- NaCuHfSe<sub>3</sub> [#63]: DD-r²SCANH with spin-orbit coupling calculated energy band gap 1.14 eV [experiment: NaCuHfSe3 (P21/m): band gap = 1.3 eV (powder, diffuse reflectance)]
- InBF4 [Pnma]: r²SCAN ρ 3.62 g/cm3, energy relative to the most stable decomposition products -104 meV/atom, cohesive energy E<sub>c</sub> 4.74 eV atom⁻¹
- LiF [#123]: r²SCAN static relative permittivity 4.4 [experiment: LiF (phase not stated): static permittivity = 8.9 (at 10 GHz, extrapolated from powder-resin mixtures with Lichtenecker's law, density corrected, powder-resin mixture measurements)]
- Rb<sub>2</sub>ScGaF<sub>6</sub> [#225]: HSE06 calculated energy band gap 5.39 eV
- Ba2HgP2 [Ibam]: r²SCAN net magnetization 0.00 μ_B/atom
- Ba2Sb [I4/mmm]: r²SCAN+rVV10, from the optical spectrum ħω_p (Drude) 2.07 eV
- CsMgInSb<sub>2</sub> [#119]: r²SCAN+rVV10 net magnetization 0.00 μ_B/atom
- LiAuF<sub>4</sub> [#15]: r²SCAN formation energy -1.92 eV atom⁻¹
- GaGe<sub>2</sub>Te [#160], temperature: 300, doping: 20: r²SCAN electron m*<sub>cond</sub> at n = 10²⁰ cm⁻³ and 300 K 0.21 mₑ, N<sub>v</sub>*K* for electrons (n = 10²⁰ cm⁻³, T = 300 K) 3.9, maximum n-type power factor along the best axis at 300 K (τ = 10 fs) 5.9 μW/(cm K²), hole conductivity effective mass m*<sub>c</sub> (p = 10²⁰ cm⁻³, T = 300 K) 0.36 mₑ, Fermi surface complexity factor at 300 K for a hole concentration of 10²⁰ cm⁻³ 1.0, maximum p-type power factor along the best axis at 300 K (τ = 10 fs) 6.7 μW/(cm K²)
- SrGeOSe<sub>2</sub> [#19]: HSE06 calculated smallest direct band-gap energy E<sub>g</sub>,dir 3.44 eV [experiment: band gap = 3.16 eV (orthorhombic)]
- ZnGeSbP [Pna21]: HSE06 calculated energy band gap 1.02 eV
- demicheleite-(I) (BiSI) [Pnma]: r²SCAN+D4 electron DOS mass 1.26 mₑ, smallest splitting between the lowest and next conduction bands near the conduction band minimum 0.00 eV, electron effective mass in the lightest direction 0.25 mₑ, m*<sub>e</sub> along the heaviest axis 1.63 mₑ, splitting between the lowest and next conduction bands at the conduction band minimum 0.10 eV, hole density-of-states effective mass 4.63 mₑ
- HgPt4S5 [C2/c]: r²SCAN+rVV10 V/N 19.4 Å³/atom
- MnAgAs [#129]: r²SCAN+rVV10 net magnetization 0.00 μ_B/atom
- NiCuGa [P4mm]: r²SCAN net magnetization 0.00 μ_B/atom
- BaTaO2N [Pmc21]: HSE06 calculated energy band gap 2.35 eV [experiment: BaTaO2N (Pm-3m): optical gap = 1.9 eV (powder, optical absorption edge)]
- Hf<sub>2</sub>TaN<sub>4</sub> [#139]: r²SCAN, for the best-conducting or the mean polarisation lowest plasmon excitation energy (polarization-averaged or polarized along the best-conducting direction) 1.68 eV
- BaPdAs<sub>2</sub> [#63]: r²SCAN V/N 23.6 Å³/atom
- BaPdCd [P63/mmc]: linear response in PBEsol electron-phonon coupling strength 0.31
- RaAgTeF [#129]: HSE06 calculated energy band gap 2.21 eV
- BeSb<sub>2</sub> [#20]: r²SCAN ρ 4.93 g/cm3, energy relative to the most stable decomposition products 51 meV/atom, cohesive energy E<sub>c</sub> 2.92 eV atom⁻¹
- Rb<sub>4</sub>PdBr<sub>2</sub> [#122]: r²SCAN+rVV10 highest hole effective mass in any crystal direction 3.497 mₑ, energy separation to the next band at the valence band maximum 0.69 eV, max(m<sub>e</sub>*, m<sub>h</sub>*) over all directions 3.50 mₑ, heavier of the conduction- and valence-band DOS masses 4.87 mₑ
- CaB<sub>2</sub>O<sub>3</sub>F<sub>2</sub> [#5]: r²SCAN net magnetization 0.00 μ_B/atom
- YCuCl [#164]: r²SCAN energy width ΔE of the transparent range above the lowest plasmon resonance 0.00 eV, photon-energy span of the hyperbolic band 0.36 eV, C*<sub>ab</sub> 33, L* value 60, a* (redness/greenness) 27, yellowness (b*) 20
- Ti<sub>2</sub>MoSn [#225]: r²SCAN ρ 7.58 g/cm3, cohesive energy E<sub>c</sub> 4.84 eV atom⁻¹, D(E<sub>F</sub>) 0.314 per eV per atom
- ZrBeB [P63/mmc]: r²SCAN formation energy -0.63 eV atom⁻¹
- Ti<sub>4</sub>In<sub>2</sub>ON [#164]: phonons alone in PBEsol, at 300 K electron λ<sub>mfp</sub>(300 K) 3.0 nm
- NaIOF<sub>2</sub> [#63]: r²SCAN formation energy -1.56 eV atom⁻¹
- MgIr<sub>4</sub>Al<sub>3</sub> [#139]: r²SCAN formation energy -0.95 eV atom⁻¹
- LiAu<sub>2</sub> [#71]: PBEsol electron-phonon resistivity at 300 K along the direction of highest conductivity 2.71 uOhm cm, maximum-to-minimum directional resistivity ratio 2.85, phonon-limited electrical resistivity at 77 K from the Ziman formula 0.84 uOhm cm, temperature coefficient of the phonon-limited resistivity at 300 K 0.36 % per K, τ<sub>Drude</sub>(300 K) 18.7 fs, ħω_p (PBEsol) 7.72 eV
- MoTc<sub>2</sub>Al [#225]: linear response in PBEsol electron-phonon coupling strength 0.49
- Li<sub>2</sub>AgSn [#216]: r²SCAN calculated energy band gap 0.00 eV